Simulation summary

[DFT (LDA)] NiCaBa (P21/m) (remark: without LO-TO splitting): highest zone-center phonon = 187 cm⁻¹
[PET-OMAD-S (machine-learned potential)] Al5Ir (Pmmm), +2.4% equibiaxial strain in (010) (remark: without LO-TO splitting): highest zone-center phonon = 384 cm⁻¹
[PET-OMat-S (machine-learned potential)] Cr2NbSi (Ama2) (remark: without LO-TO splitting): highest zone-center phonon = 372 cm⁻¹
[DFT-HSE06] ZnScSe2 (R-3m), on the lattice of MgScSe2 (remark: without LO-TO splitting): highest zone-center phonon = 285 cm⁻¹
[DFT-PBEsol] Bi3AlGa3N (Pmm2) (remark: without LO-TO splitting): highest zone-center phonon = 666 cm⁻¹
[DFT-PBEsol] CrNb5 (Cmmm) (remark: without LO-TO splitting): highest zone-center phonon = 247 cm⁻¹
[rVV10] Sb4Se3 (Pnma), under 0.5 GPa (remark: without LO-TO splitting): highest zone-center phonon = 193 cm⁻¹
[PET-OMAD-S (machine-learned potential)] AuAsS (Pnma) (remark: without LO-TO splitting): highest zone-center phonon = 347 cm⁻¹
[DFT-r2SCAN] monoclinic hafnium molybdate (C2/c), [100] axis strained uniaxially by +1.5% (remark: without LO-TO splitting): highest zone-center phonon = 1022 cm⁻¹
[r2SCAN+D3(BJ)] Sb2O3 (P21/c), -3.6% biaxial strain in the (010) plane, other dimensions held (remark: doubtful: it relaxed to a cell whose proportions differ from the given one's by over 8%; without LO-TO splitting): highest zone-center phonon = 693 cm⁻¹; vs experimental value: unstrained Sb2O3 (Pccn): highest zone-centre phonon = 683 cm⁻¹ (by Raman scattering)
[rVV10] MoSTe (C2/m), on the lattice of HfSTe (remark: without LO-TO splitting): highest zone-center phonon = 257 cm⁻¹
[DFT-HSE06] TiGaSi (Cmcm), at 6 GPa (remark: without LO-TO splitting): highest zone-center phonon = 425 cm⁻¹
[DFT-PBEsol] SnZnCo2 (Fm-3m), +2.4% equibiaxial strain in (110) (remark: without LO-TO splitting): highest zone-center phonon = 237 cm⁻¹
[DFT-PBEsol] AgGeSb (P63mc), in the unit cell of NaGeSb (remark: without LO-TO splitting): highest zone-center phonon = 161 cm⁻¹
[DFT (LDA)] CV2 (P-3m1), [11-20] axis strained uniaxially by +1.2% (remark: doubtful: the cells may differ in a second way, such as a distortion that only some of them made, so their differences needn't come from the stated change; without LO-TO splitting): highest zone-center phonon = 759 cm⁻¹
[DFT-HSE06] Zn3Cd3S2Se4 (P3m1), [1-100] axis strained uniaxially by -0.8% (remark: without LO-TO splitting): highest zone-center phonon = 320 cm⁻¹
[DFT-r2SCAN] Sn2GeSi2 (R-3m), +1.6% (0001) biaxial strain, out-of-plane dimension fixed (remark: without LO-TO splitting): highest zone-center phonon = 393 cm⁻¹
[DFT-PBEsol] MgTa3B8 (P6/mmm) (remark: without LO-TO splitting): highest zone-center phonon = 833 cm⁻¹
[DFT-r2SCAN] B20 CoSi (P213), -1.2% uniaxial strain along [110] (remark: without LO-TO splitting): highest zone-center phonon = 449 cm⁻¹; vs experimental value: unstrained CoSi (B20 cubic, P213): highest zone-centre phonon = 423.4 cm⁻¹ (single crystal, 40 K, inelastic neutron scattering)
[PET-OMat-S (machine-learned potential)] NaRbSe (P4/nmm) (remark: without LO-TO splitting): highest zone-center phonon = 202 cm⁻¹
[MACE-MPA-0+D3(BJ) (machine-learned potential)] AgNCO (Cmcm), +1.6% equibiaxial strain in (010) (remark: without LO-TO splitting): highest zone-center phonon = 2031 cm⁻¹
[CHGNet 0.3.0 (machine-learned potential)] ilmenite-type lithium metaniobate, +2% (11-20) biaxial strain, out-of-plane dimension fixed (remark: without LO-TO splitting): highest zone-center phonon = 706 cm⁻¹; vs experimental value: unstrained LiNbO3 (R-3): highest zone-centre phonon = 738 cm⁻¹ (powder, Raman scattering)
[DFT (LDA)] GeTe2 (germanium ditelluride) (Pbcn), shear strain of +6.75% between the [100] and [001] directions (remark: without LO-TO splitting): highest zone-center phonon = 155 cm⁻¹
[DFT-PBEsol] ScInB2N4 (I-42m), in the unit cell of InGaB2N4 (remark: without LO-TO splitting): highest zone-center phonon = 887 cm⁻¹
[DFT-r2SCAN] NiGe (nickel monogermanide) (P4/nmm) (remark: without LO-TO splitting): highest zone-center phonon = 287 cm⁻¹
[DFT-r2SCAN] Sn4PbTe5 (R-3m) (remark: without LO-TO splitting): highest zone-center phonon = 132 cm⁻¹
[DFT-PBEsol] ZnSiP2 (zinc silicon diphosphide) (Pna21) (remark: without LO-TO splitting): highest zone-center phonon = 496 cm⁻¹; vs experimental value: ZnSiP2 (I-42d): highest zone-centre phonon = 494 cm⁻¹ (optical phonon spectroscopy)
[DFT-r2SCAN] CaNiN (P42/mmc) (remark: without LO-TO splitting): highest zone-center phonon = 857 cm⁻¹
[PET-OMat-S (machine-learned potential)] Al4Rh2MoNb (P-4m2) (remark: without LO-TO splitting): highest zone-center phonon = 375 cm⁻¹
[DFT-PBEsol] CuAl2-type In2Cu (remark: without LO-TO splitting): highest zone-center phonon = 182 cm⁻¹
[DFT-r2SCAN] ZnBe3SeTe3 (Pm), -1% equibiaxial strain in (100) (remark: without LO-TO splitting): highest zone-center phonon = 525 cm⁻¹
[PET-OMat-S+D3(BJ) (machine-learned potential)] Sc4GaN5 (Imm2) (remark: without LO-TO splitting): highest zone-center phonon = 657 cm⁻¹